DFT results

We ran DFT (PBEsol) on an ultrathin sheet of carbon (+2% biaxial strain in its plane) (remark: doubtful: the pseudopotential, basis or grid may have caused an error) and found that its energy difference ΔE with respect to the unstrained lattice is 23.79 meV atom⁻¹.
We ran PET-OMAD-S (machine-learned potential) on brizziite (sodium antimonate) and found that its average volume per atom is 13.2 Å³ per atom. When NaSbO3 (R-3) is measured, the volume is 12.92 Å³/atom (diffraction).
When Cu2FeSnSe4 (I-42m) (+1.5% biaxial strain in the (001) plane, other dimensions held) is calculated with DFT (PBEsol), the calculated band gap is 0.00 eV. As measured, Cu2FeSnSe4 (I-42m) has a band gap of 1.16 eV (nanostructure, UV-vis absorption).
When AuGaSn2O6 (R3) is calculated with SevenNet-0 (machine-learned potential), the frequency of the lowest Γ-point optical mode (negative values denote imaginary frequencies) is 70.73 cm^-1.
When Ti4CN (I-4m2) (+1% uniaxial strain along [100]) is calculated with DFT (PBEsol), the lattice parameter c is 8.789 angstrom, the calculated density is 4.704 g/cm3, the average distance from each atom to its closest neighbor is 2.056 angstrom, the shortest bond length from Ti to its first coordination sphere is 2.044 angstrom, the longest Ti–X distance (X = first-shell neighbor) is 2.108 angstrom and the mean transverse strain ε_trans is -0.212 %.
We ran GFN1-xTB (tight binding) on ZrTi3O8 (C222) (+1.2% shear strain between [100] and [010]) (remark: doubtful: the cells may differ in a second way, such as a distortion that only some of them made, so their differences needn't come from the stated change) and found that its CBM effective mass is 1.53 m_0.
We ran DFT (PBE) on SnGeSe4 (I-4) (-0.75% biaxial strain in the (001) plane) (remark: without LO-TO splitting) and found that its highest-frequency Γ mode without LO–TO splitting is 268 cm^-1.
We ran DFT (PBEsol) on SrTiSi2 (Pmc21) (at 2 GPa) and found that its longest Si–X distance (X = first-shell neighbor) is 2.608 angstrom and its relative volume change is -3.397 %.
When CoNi4Si10 (R-3m) is calculated with DFT (LDA), the average volume per atom is 12.7 Å³ per atom.
We ran SCAN on Ru2CoNiAl4 (Cmmm) (-1% biaxial strain in the (001) plane) and found that its density of states N(E) averaged over approximately E_F ± 0.2 eV is 0.427 states/eV per atom.
When TiHfO4 (Pmma) is calculated with HSEsol, the calculated direct gap E_g,dir is 5.327 eV.
When PbZn4SeTe4 (R3m) is calculated with DFT (r2SCAN), the harmonic mean of the directional hole effective masses is 0.344 m_0.
When Al8As7Sb (Pm) is calculated with HSE06@PBE, the calculated direct gap E_g,dir is 1.920 eV.
We ran SevenNet-0 (machine-learned potential) on Sc3C2Br (P-3m1) (on the lattice of Sc3C2Cl) (remark: without LO-TO splitting) and found that its highest-frequency Γ mode without LO–TO splitting is 589 cm^-1.
When In2NP (P-4m2) is calculated with PET-MAD-S 1.6 (machine-learned potential), the average volume per atom is 20.1 Å³ per atom.
We ran PET-MAD-S 1.6 (machine-learned potential) on Hg2SSe (P-4m2) (+1% uniaxial strain along [001]) and found that its frequency of the lowest Γ-point optical mode (negative values denote imaginary frequencies) is 23.46 cm^-1.
We ran optB88-vdW on AlGa2BN4 (Pm) and found that its harmonic mean of the directional hole effective masses is 0.584 m_0.
When InAl4GaN6 (P3m1) is calculated with DFT (LDA), the average volume per atom is 11.2 Å³ per atom.
We ran HSE06@PBE on SnGeSe2 (Pmc21) (-2% uniaxial strain along [100]) and found that its calculated direct gap E_g,dir is 1.399 eV.
We ran DFT (r2SCAN) on GeSi3O8 (C2) (+1.6% uniaxial strain along [010]) and found that its calculated band gap is 5.53 eV.
We ran HSE06@PBE on vacancy-ordered double perovskite potassium hexachlorohafnate and found that its calculated band gap is 5.65 eV.
We ran revPBE on a sheet of ZrPtS4 (+0.8% uniaxial strain along a shortest lattice vector) and found that its conduction band minimum below the vacuum level is 5.17 eV.
We ran DFT (PBEsol) on RbZn2Al2 (I4/mmm) (on the lattice of KZn2Al2) and found that its density of states N(E) averaged over approximately E_F ± 0.2 eV is 0.516 states/eV per atom.
When ZrSn3Se5Te3 (P3m1) is calculated with DFT (r2SCAN) (remark: doubtful: the average over energy may be far from the value at the Fermi level itself, and can even change the other way), the density of states N(E) averaged over approximately E_F ± 0.4 eV is 0.283 states/eV per atom.